Computed values

Experiment gives MoO3 (Pnma) a volume of 12.68 Å³/atom (diffraction). Within LAK, alpha-MoO3 in Pnma is found to have a cell volume per atom of 13.0 Å3/atom.
As measured, Ti3SiC2 (P63/mmc) has a = 3.066 Å (powder, X-ray diffraction). Ti3SiC2 in P63/mmc, #194 was studied in DFT-PBEsol, where its lattice parameter along the a axis equals 3.043 Å and its unit-cell parameter c equals 17.577 Å.
When Pd2LiGe (Fm-3m) is measured, a = 6.008 Å (Heusler L21, 300 K, powder XRD). Within PBE+D3, full-Heusler Pd2LiGe is found to have a lattice parameter along the a axis of 5.983 Å.
Within SCAN, B2 RuZr in Pm-3m, #221 is found to have a net spin moment of 0.00 μB/atom.
In the lab, FeTi (Pm-3m) shows a = 2.976 Å (superlattice lines not definitely detectable, X-ray diffraction). B2 FeTi was studied in vdW-DF3-opt2, where its lattice parameter along the a axis equals 2.929 Å.
Measurements on Fe5Tb3O12 (Ia-3d) find a saturation moment per atom of 0.91 μB (garnet, saturation moment at 0 K). Within r²SCAN+U, terbium iron garnet (Fe5Tb3O12) (remark: 4f moments left out) is found to have a net spin moment of 0.25 μB/atom.
When Cu2PbO2 (C2/c) is measured, the band gap is 1.7 eV (powder, optical measurement). Cu2PbO2 in C2/c, #15 was studied in r²SCAN0, where its calculated direct band gap equals 2.80 eV.
Experiment gives Au2Hf (I4/mmm) a = 3.52 Å (MoSi2 type). Au2Hf in I4/mmm, #139 was studied in rVV10, where its lattice parameter along the a axis equals 3.600 Å and its unit-cell parameter c equals 8.878 Å.
ScGdS3 in Pnma, #62 was studied in DFT (r2SCAN), where its ΔE_f equals -2.28 eV/atom.
Within revTPSS, Nb2CuTl3Se12 in P21/c, #14 is found to have a calculated energy gap of 1.02 eV.
As measured, AgY (Pm-3m) has a formation enthalpy of -53.6 kJ/mol. CsCl-type AgY was studied in revPBE, where its ΔE_f equals -0.34 eV/atom.
In the lab, PtSi (Pnma) shows a volume of 14.79 Å³/atom (diffraction). Within rev-vdW-DF2, orthorhombic PtSi in Pnma is found to have a cell volume per atom of 15.3 Å3/atom.
CrLiGe2O6 pyroxene was studied in r²SCAN+rVV10, where its cohesion energy equals 5.16 eV/atom.
jalpaite CuAg3S2 was studied in SCAN, where its ΔE_f equals -0.10 eV/atom.
In the lab, In2O3 (Ia-3) shows a band gap of 2.8 eV (indirect). bixbyite In2O3 in Ia-3, #206 was studied in r²SCANh, where its calculated energy gap equals 2.50 eV.
In the lab, ZnKF3 (Pm-3m) shows a C44 of 38.1 GPa. perovskite ZnKF3 in Pm-3m, #221 was studied in r²SCAN+D3, where its C33 equals 150 GPa, its C44 equals 37.4 GPa and its C66 equals 37.4 GPa.
Experiment gives ZnLiPO4 (Cc) a volume of 11.97 Å³/atom (diffraction). Within hybrid DFT (HSE06), α-ZnLiPO4 is found to have a cell volume per atom of 12.2 Å3/atom.
In experiments on Sn3MgCs2Se8 (P212121), the band gap is 1.92 eV (orthorhombic). Sn3MgCs2Se8 in P212121, #19 was studied in r²SCAN0, where its calculated energy gap equals 3.33 eV.
Within r²SCAN+D3, EuPO4 in P21/c is found to have a C33 of 204 GPa, a C44 of 55.5 GPa and a C66 of 53.3 GPa.
In experiments on NbB2 (P6/mmm), a = 3.11, c = 3.268 Å (AlB2 type). hexagonal NbB2 was studied in DFT (r2SCAN), where its lattice parameter along the a axis equals 3.103 Å and its unit-cell parameter c equals 3.322 Å.
As measured, BiPdEr (F-43m) has a = 6.595 Å (300 K, powder X-ray diffraction). Within DFT-PBEsol, half-Heusler BiPdEr is found to have a lattice parameter along the a axis of 6.582 Å.
Experimentally, Ru2USi2 (I4/mmm) has a = 4.124, c = 9.582 Å (body-centred tetragonal). Within revTPSS, Ru2USi2 in I4/mmm, #139 is found to have a lattice parameter along the a axis of 4.110 Å and a unit-cell parameter c of 9.485 Å.
Experiment gives Fe5Eu3O12 (Ia-3d) a volume of 12.20 Å³/atom (diffraction). Within HSE06+D3, Fe5Eu3O12 in Ia-3d, #230 is found to have a cell volume per atom of 11.9 Å3/atom.
When BiAgP2Se6 (R-3) is measured, the band gap is 1.4 eV (powder, 295 K, diffuse reflectance). BiAgP2Se6 in R-3, #148 (based on the r²SCAN-rVV10 crystal structure) was studied in G0W0 and the Wannier-Mott model, for the lowest exciton, which may be dark or indirect (remark: with the binding by the Wannier–Mott model), where its calculated optical bandgap equals 2.18 eV.
CuBaTeF in P4/nmm, #129 was studied in DFT-PBE, where its ΔE_f equals -1.93 eV/atom.
AlB2-type MgB2 in P6/mmm was studied in PBE0 (remark: the same as without the splitting, since it is a metal in PBE0), where its highest vibrational frequency at Γ including longitudinal-transverse optical splitting equals 744 cm-1.
In experiments on TlMnCl3 (Pm-3m), a = 5.004 Å (G0, cubic perovskite, 300 K). cubic perovskite TlMnCl3 in Pm-3m was studied in revPBE, where its lattice parameter along the a axis equals 5.132 Å.
As measured, NaSi3BO8 (P-1) has a bulk modulus of 69.8 GPa (triclinic feldspar, B ordered in T1o, single crystal, 300 K, high-pressure single-crystal X-ray diffraction). reedmergnerite (NaSi3BO8) was studied in PBEsol, Reuss's bound, as under hydrostatic pressure, where its bulk modulus equals 63 GPa.
Cu2CdSiS4 in Pmn21 was studied in DFT (r2SCAN), where its cohesion energy equals 3.81 eV/atom.
YAu3 in Pmmn was studied in PBE0, where its ΔE_f equals -0.72 eV/atom.
scheelite WCaO4 was studied in DFT (r2SCAN) (remark: the highest polar mode's), where its zone-center transverse-optic mode frequency ω_TO equals 803 cm-1.
Within rVV10, MnB4 in P21/c, #14 is found to have a ΔE_f of -0.25 eV/atom.